- Mg3Y3PtCuAl (space group P-6): DFT-LDA (remark: doubtful: it includes the strain energy of another functional's geometry) E_form -0.49 eV/atom
- Mn7Pb (space group Fm-3m), on the lattice of Mn7Ge: DFT (r2SCAN) (remark: doubtful) DOS within ~0.2 eV of E_F 0.922 states/eV per atom
- hexagonal Sr₂Ag₂PSb (space group P-6m2), at a pressure of 0.5 GPa: DFT (r2SCAN) atomic volume 25.8 Å³ per atom
- orthorhombic Ti₃Ir₂NiAl₂Si (space group Amm2): DFT (r2SCAN) atomic volume 14.4 Å³ per atom
- trigonal TlNiScF₆ (space group P312): optB88-vdW highest spin moment of any atom 1.679 Bohr magnetons
- hexagonal SiO₂ (space group P6₃22): RS-DDH calculated min. direct gap 9.998 eV; vs observed: SiO2 (P42/mnm): optical gap 8.75 eV (single crystal, 290 K, optical absorption threshold)
- tetragonal Rb₂GeBr₂I₂ (space group I4/mmm): LAK E_form -1.41 eV/atom
- tetragonal FePd₃ (space group P4/mmm): rVV10 calculated bandgap 0.00 eV; vs observed: FePd3 (Pm-3m): band gap 0 eV (a metal, no gap)